Calculated properties

Q: What does PET-OMat-S (machine-learned potential) give for VTiGe2 (Immm)?
A: The bulk modulus is 128 GPa.

Task: estimate the rev-vdW-DF2 result for tetragonal MgGeO2 (P4mm) (under 6 GPa pressure).
Answer: atomic volume 13 Å³ per atom

Task: estimate the PBEsol result for tetragonal FeMnCr4B4 (P4/m).
Answer: atomic volume 9 Å³ per atom

Task: estimate the rev-vdW-DF2 result for Ge2BiGaTe5 (R3m).
Answer: atomic volume 29 Å³ per atom

Task: estimate the SevenNet-l3i5 (machine-learned potential) result for orthorhombic CuNi (Cmmm).
Answer: ΔE (vs. P-6m2 phase) 33.88 meV atom⁻¹

Q: What does HSE03 give for orthorhombic PbC3O8 (Cmmm)?
A: The calculated bandgap energy is 0.0 eV.

Q: What does PBEsol give for SrSbP (P4/nmm) (+1.6% biaxial strain in the (001) plane)?
A: The atomic volume is 29 Å³ per atom.

Q: What does PBE give for Bi-IV?
A: The atomic volume is 33 Å³ per atom.
When Bi (R-3m) is measured, the volume is 35.38 Å³/atom (diffraction).

Task: estimate the PBEsol+U result for Li2Cu2TeO6 (C2/m).
Answer: largest atomic spin magnetic moment 0.702 Bohr magnetons

Q: What does TPSS give for PtNi3Si4 (Pm) (-2.4% biaxial strain in the (001) plane, other dimensions held) (remark: doubtful: the average over energy may be far from the value at the Fermi level itself, and can even change the other way)?
A: The average DOS within approximately ±0.4 eV of the Fermi level is 0.266 states/eV per atom.

Task: estimate the PBE result for rhombohedral SnSiO4 (R-3m) (remark: doubtful).
Answer: direction-averaged hole mass m_h (harmonic mean) 3.711 m_e

Q: What does revPBE give for beta-Co?
A: The Debye temperature Θ_D from the average sound velocity is 489.9 K.
Measurements on Co (Fm-3m) find a Debye temperature of 410 K (cubic).